| crystal | space group | case | functional | remark | result | observed |
|---|---|---|---|---|---|---|
| periclase (magnesium monoxide) | - | - | PET-OMat-S (machine-learned potential) | - | average volume per atom 9.6 A^3/atom | volume = 9.34 Å³/atom (296 K, diffraction) |
| ordered SnS0.25Te0.75 | #12 | - | r2SCAN+rVV10 | - | enthalpy of formation -0.31 eV atom⁻¹ | - |
| AuCd2GaTe4 | #121 | - | r²SCAN | - | lowest q = 0 optical phonon frequency ν_opt (minus sign if imaginary) 22.73 1/cm | - |
| Mg2Zn5Se2Te5 | #160 | - | SevenNet-0 (machine-learned potential) | - | single-crystal elastic constant C44 13.46 GPa; Poisson's ratio (Hill) 0.335; longitudinal wave velocity of the polycrystalline aggregate 3.652 km/s; polycrystalline shear wave velocity 1.817 km/s; Debye temperature from elastic wave velocities 197.8 K | - |
| ordered PtSe0.5S0.5 | #69 | - | PET-OMAD-S (machine-learned potential) | - | Debye temperature from elastic wave velocities 183.4 K | - |
| Cs3TaS2Se2 | Fmm2 | - | AM05 | doubtful: it includes the strain energy of another functional's geometry | enthalpy of formation -1.18 eV atom⁻¹ | - |
| Al2S2Te | #12 | - | PET-MAD-S 1.6+D3(BJ) (machine-learned potential) | - | shear modulus (VRH average) 17.70 GPa; Hill-averaged Young's modulus 44.10 GPa; frequency of the highest optical mode at Γ in the computed cell 479.6 1/cm; Poisson's ratio (Hill) 0.246 | - |
| CaCuF6 | R-3 | -1.6% biaxial strain in the (0001) plane | SevenNet-l3i5 (machine-learned potential) | without LO-TO splitting | highest-frequency Γ mode without LO–TO splitting 484 1/cm | - |